Calculated properties

## ordered Ta<sub>0.5</sub>Nb<sub>0.5</sub>N (No. 187), +2% uniaxial strain along [0001]
optB88-vdW results
volume: 11.1 Å³ per atom

## IrCo<sub>2</sub>Cu<sub>2</sub>Al<sub>10</sub> (No. 99), +3% biaxial strain in the (001) plane
RPBE results
volume: 17.2 Å³ per atom

## CdZnSeTe (R3m), +1.5% uniaxial strain along [1-100]
PET-MAD-S 1.6 (machine-learned potential) results
volume: 28.8 Å³ per atom

## Ga4TeSe3 (P3m1), +2.4% uniaxial strain along [11-20]
r2SCAN+rVV10 results
volume: 26.3 Å³ per atom

## Ga<sub>6</sub>NP<sub>3</sub>Sb<sub>2</sub> (No. 156)
r²SCAN results
volume: 21.4 Å³ per atom

## ordered Si<sub>0.125</sub>Ge<sub>0.875</sub> (No. 25)
LDA results
volume: 21.5 Å³ per atom

## Na<sub>3</sub>Co<sub>3</sub>TeO<sub>8</sub> (No. 12)
PBE+U results
volume: 12.2 Å³ per atom

## Heusler MnNi2Sb (Fm-3m)
MACE-MPA-0 (machine-learned potential) results
volume: 14.1 Å³ per atom
experiment: volume = 13.50 Å³/atom (diffraction)

## TiNbSi<sub>4</sub> (No. 38), -1.5% uniaxial strain along [001]
PBEsol results
volume: 14.1 Å³ per atom

## Hf<sub>2</sub>ZrS<sub>6</sub> (No. 164)
MACE-MPA-0 (machine-learned potential) results
volume: 20.3 Å³ per atom

## ordered Ti<sub>0.2</sub>Zr<sub>0.8</sub>N (No. 71)
SevenNet-0 (machine-learned potential) results
volume: 11.8 Å³ per atom

## ordered Ge<sub>2.5</sub>Si<sub>0.5</sub>N<sub>4</sub> (No. 216)
PBE results
volume: 9.9 Å³ per atom

## NbW2MoSi8 (P2/m), +2.25% biaxial strain in the (010) plane
PET-MAD-S 1.6 (machine-learned potential) results
volume: 14.0 Å³ per atom

## TiNbSiGe (No. 25), +2% biaxial strain in the (001) plane
PBEsol results
volume: 15.8 Å³ per atom

## gallium antimonide (GaSb) (No. 225)
r²SCAN results
volume: 23.7 Å³ per atom

## beta-Fe<sub>2</sub>PO<sub>5</sub>, -1% biaxial strain in the (001) plane
PBEsol results
volume: 11.0 Å³ per atom
experiment: unstrained Fe2PO5 (I41/amd): volume = 11.08 Å³/atom (293 K, diffraction)

## CaCu<sub>3</sub>V<sub>4</sub>O<sub>12</sub> (No. 12)
PBE+U results
volume: 10.2 Å³ per atom
experiment: CaCu3V4O12 (Im-3): volume = 9.66 Å³/atom (diffraction)

## BaFe2SnO6 (P4/mmm), at 1.5 GPa
PBE results
volume: 11.8 Å³ per atom

## Sn<sub>3</sub>S<sub>2</sub>Se<sub>4</sub> (No. 12)
optB88-vdW results
volume: 26.5 Å³ per atom

## In<sub>10</sub>GaSn (No. 5), -1.2% biaxial strain in the (001) plane
PBE results
volume: 26.8 Å³ per atom

## hexagonal molybdenum phosphide, -3% uniaxial strain along [11-20]
MACE-MPA-0 (machine-learned potential) results
volume: 14.0 Å³ per atom
experiment: unstrained MoP (P-6m2): volume = 14.35 Å³/atom (diffraction)

## delta2-molybdenum mononitride, -2.4% uniaxial strain along [0001]
LDA results
volume: 9.6 Å³ per atom
experiment: unstrained MoN (P63mc): volume = 10.01 Å³/atom (diffraction)

## orthorhombic calcium chloride (No. 58)
LDA results
volume: 25.4 Å³ per atom
experiment: volume = 28.09 Å³/atom (diffraction)

## ordered CdS<sub>0.625</sub>Se<sub>0.375</sub> (No. 156)
PBEsol results
volume: 25.8 Å³ per atom